We ran PBE on potassium lutetium sulfide (KLuS$_{2}$) (R$\bar{3}$m) (at 0.5 GPa) and found that its average electron effective mass is 0.53 m₀.
When bismuth oxide (Bi$_{2}$O$_{3}$) (Fdd2) is calculated with PBE+D3(BJ), the calculated band-gap energy is 1.5 eV. Experimentally, Bi2O3 (phase not stated) has a band gap of 2.8 eV (n-type).
When Mg$_{3}$Al$_{2}$N$_{4}$ (C2/c) (-1.2% uniaxial deformation along [100]) is calculated with LDA, the average electron effective mass is 0.28 m₀.
When TiNb$_{7}$N$_{8}$ (P2/m) is calculated with PBEsol, the ρ$_{calc}$ is 8.123 g/cm³, the mean nearest-neighbour distance is 2.147 Å, the length of lattice vector a is 5.336 Å, the lattice parameter b is 3.072 Å, the c-axis length is 10.25 Å and the β (conventional cell) is 99.81 degrees.
We ran PBEsol on Pb2HfTiO6 (P4mm) and found that its calculated lowest direct bandgap is 2.132 eV.
When Cs2SbNbO6 (P4/mmm) is calculated with MACE-MPA-0 (machine-learned potential) (remark: without LO-TO splitting), the highest phonon wavenumber at q = 0 (without LO–TO splitting) is 586 cm^-1.
We ran PBE on InAl$_{2}$As$_{3}$ (Cm) (lattice parameters set to InAl$_{2}$P$_{3}$ values) (remark: doubtful) and found that its average electron effective mass is 0.31 m₀.
When MnPdAgIn (F$\bar{4}$3m) is calculated with revPBE, the total magnetic moment per atom is 1.1 μ_B/atom.
When Pt2Ga3 (P-3m1) is calculated with SevenNet-0 (machine-learned potential), the formation energy from the elements is -0.6 eV per atom.
We ran PBE+D3(BJ) on SeS2 (C2) (at 1 GPa) and found that its d$_{max}$ from Se to its first coordination shell is 2.428 Å and its volume strain ε$_{V}$ is -6.138 %.
When ordered Zr$_{0.5}$Ti$_{0.5}$Se$_{2}$ (P2/m) (under biaxial strain of -1.5% in the (100) plane) is calculated with LDA, the V/N is 21 Å³ per atom. In experiments on unstrained Zr0.5Ti0.5Se2 (P2/m), the volume is 23.13 Å³/atom (diffraction).
We ran PBE on FeLa$_{2}$BiO$_{6}$ (R$\bar{3}$) (+1.6% uniaxial deformation along [1$\bar{1}$00]) and found that its total magnetic moment per atom is 0.5 μ_B/atom.
When Cd$_{5}$ZnS$_{6}$ (R3) (lattice parameters set to Cd$_{5}$ZnSe$_{6}$ values) is calculated with WC, the calculated lowest direct bandgap is 0.948 eV.
We ran PBEsol on B$_{2}$NP (R3m) and found that its length of lattice vector a is 2.893 Å, its c-axis length is 14.42 Å, its ρ$_{calc}$ is 3.176 g/cm³ and its mean nearest-neighbour distance is 1.683 Å.
We ran r2SCAN on a free-standing 2D crystal of gallium telluride (GaTe) (biaxial in-plane strain ε = -0.75%) (remark: without LO-TO splitting) and found that its highest phonon wavenumber at q = 0 (without LO–TO splitting) is 287 cm^-1.
We ran PBE on LaRbS2 (R-3m, no. 166) (-1.6% uniaxial strain along [0001]) (remark: doubtful) and found that its direction-averaged hole mass m$_{h}$ (harmonic mean) is 0.767 m₀.
When SrHfAs6 (Cm) is calculated with PET-MAD-S 1.6 (machine-learned potential), the lowest zone-center optical phonon frequency (negative if imaginary) is 50.84 cm^-1.
When PbSiP$_{2}$ (R3m) is calculated with GLLB-SC, the average electron effective mass is 0.36 m₀.
We ran PBEsol on Mg$_{2}$ZnHgSTe$_{3}$ (Pmm2) and found that its direction-averaged hole mass m$_{h}$ (harmonic mean) is 0.504 m₀.
We ran r2SCAN on Ti$_{2}$Si$_{3}$C$_{5}$ (P3m1) (-0.5% uniaxial deformation along [0001]) and found that its orientationally averaged electronic relative permittivity ε$_{r}$,∞ is 10.30 and its mean long-wavelength refractive index is 3.209.
When HAuO$_{2}$ (Pmn2$_{1}$) (at 10 GPa) is calculated with SCAN, the density of states within about 0.2 eV of the Fermi energy is 0.349 states/eV per atom.
When dizirconium silicide (Zr$_{2}$Si) (I4/mcm) (under biaxial strain of +3% in the (001) plane) is calculated with revPBE, the density of states within about 0.2 eV of the Fermi energy is 0.468 states/eV per atom.
We ran r2SCAN on CeAuSn (P6$_{3}$mc) and found that its total magnetic moment per atom is 0.3 μ_B/atom.
When calcite-type SrCO3 (R-3c) is calculated with HSE06@PBE, the calculated lowest direct bandgap is 6.702 eV.